DFT results

r2SCAN predicts that Mg3Rh2Cu (space group P4/mmm, tetragonal) has a lattice constant a of 3.149 Å, a lattice constant c of 8.974 Å, a density of 6.388 g/cm³, a mean distance to the nearest neighbour of 2.656 Å and a shortest distance between two atoms of 2.629 Å.
r2SCAN gives zinc incorporated on the copper sublattice in Pd5Cu2Sb (space group Fmmm, orthorhombic) (1 out of 8) a lattice constant a of 9.216 Å, a lattice constant b of 9.242 Å, a lattice constant c of 11.37 Å, a mean distance from the doped site to its 9 nearest neighbours of 2.562 Å and a change in volume per atom of 0.317 %.
PBEsol predicts that SrCu4Sn2 (space group I4/mcm, tetragonal) has a lattice constant a of 8.070 Å and a lattice constant c of 7.761 Å. As measured, it has a = 8.176, c = 7.799 Å (single crystal, diffraction).
r2SCAN gives MgIrZn (space group Imma, orthorhombic) a lattice constant a of 4.907 Å, a lattice constant b of 5.528 Å and a lattice constant c of 6.918 Å.
r2SCAN gives cadmium incorporated on the magnesium sublattice (site 1 of 2) in Mg3HfAu4 (space group P4/mmm, tetragonal) (1 out of 12) a lattice constant a of 3.248 Å, a lattice constant c of 13.70 Å, a mean distance from the doped site to its 8 nearest neighbours of 2.888 Å and a change in volume per atom of 0.486 %.
r²SCAN+D3(BJ) gives phosphorus incorporated on the selenium sublattice (site 4 of 4) in HfZr2TaSe8 (space group C2/m, monoclinic) (1 out of 16) a lattice constant a of 25.29 Å, a lattice constant b of 3.683 Å, a lattice constant c of 6.399 Å, a mean distance from the doped site to its 3 nearest neighbours of 2.543 Å and a change in volume per atom of -1.587 %.
r2SCAN gives Pd5AuCu2 (space group I4/mmm) a lattice constant a of 5.446 Å and a lattice constant c of 7.804 Å.
r2SCAN gives Sn2GeSi (space group Ama2, orthorhombic) a lattice constant a of 4.274 Å, a lattice constant b of 12.16 Å, a lattice constant c of 8.626 Å, a density of 5.008 g/cm³, a mean distance to the nearest neighbour of 2.547 Å and a shortest distance between two atoms other than H of 2.471 Å.